Benchmark for KFe2S3 (Cmcm)

### Density
| source | value | notes |
|---|---|---|
| r2SCAN | 2.97 g/cm³ | calculated |
| PBE | 3.01 g/cm³ | calculated |
| r2SCAN+rVV10 | 3.1 g/cm³ | calculated |
| lab | 3.1 g/cm³ | rasvumite |
| lab | 3.029 g/cm³ | rasvumite, calculated from cell, X-ray |
| lab | 3.04 g/cm³ | rasvumite, from X-ray cell |

### Volume
| source | value | notes |
|---|---|---|
| PBE | 22.68 Å³/atom | calculated |
| r2SCAN+rVV10 | 22.05 Å³/atom | calculated |
| PET-OMat-S (machine-learned potential) | 22.3 Å³/atom | calculated |
| r2SCAN | 23.01 Å³/atom | calculated |
| lab | 22.51 Å³/atom | diffraction |